Computed values

r²SCAN run on TlCuZn₆Be₆S₁₄ [R3, rhombohedral] finished: volume = 18 A^3/atom
r2SCAN, without spin-orbit coupling, at 300 K run on Ag₂CuPO₄ [P1, triclinic] finished: DOS effective mass of electrons mde = 1.13 m0, hole density-of-states effective mass = 5.05 m0
HSE run on ordered Mg₀.₅Cd₀.₅Te [P3̄m1, trigonal] finished: theoretical Eg^dir = 2.00 eV, theoretical Eg (with SOC) = 0.34 eV
an estimate of Ce³⁺'s light (PBEsol ΔSCF and a learned potential's force constants) run on Li₁₀BaLa₄Al₄SiO₂₀ [I4̄2m, tetragonal] finished: estimated Stokes shift of the Ce³⁺ emission = 0.22 eV, estimated spectral width of each of the two luminescence bands of trivalent cerium at 300 K = 194 meV
r²SCAN run on ZnMoN2 [P63/mmc] finished: theoretical band gap Eg = 0.5 eV
r²SCAN run on Pd₄GaAl₄ [P4̄c2, tetragonal] finished: bulk modulus = 114 GPa
r²SCAN run on Tl2WO6 [Pbcn], (010) surface finished: IP = 7.2 eV
r2SCAN+rVV10 run on KSc₂₈As₂₄Te₈ [P3̄m1, trigonal] finished: volume = 24 A^3/atom
r²SCAN run on CaGaAlGe [P3̄m1, trigonal] finished: average energy of a set of vacancies = 1.85 eV
a learned potential, on slabs that it relaxed and DFT didn't run on CaFe₄Si₂ [P4₂/mnm, tetragonal] finished: average surface energy of the equilibrium crystal shape from slabs relaxed with a machine-learned potential rather than DFT = 1.80 J m⁻², Wulff area fraction of the main facet family from slabs relaxed with a machine-learning potential but not with DFT = 54 %, flatness of the Wulff construction from slabs optimized with a machine-learned interatomic potential and not with DFT = 1, equilibrium crystal shape (ECS) elongation from MLFF-relaxed slabs without DFT relaxation = 1.04, equilibrium morphology sphericity (slabs optimised by ML potential, not by DFT) = 0.96
r2SCAN+U run on BiFeO₃ [Pcca, orthorhombic] finished: shear modulus G = 33 GPa, E = 86 GPa
r2SCAN+rVV10 run on RhPdAuIn₂ [Pmc2₁, orthorhombic], (115) facet finished: surface formation energy = 1.3 J m⁻²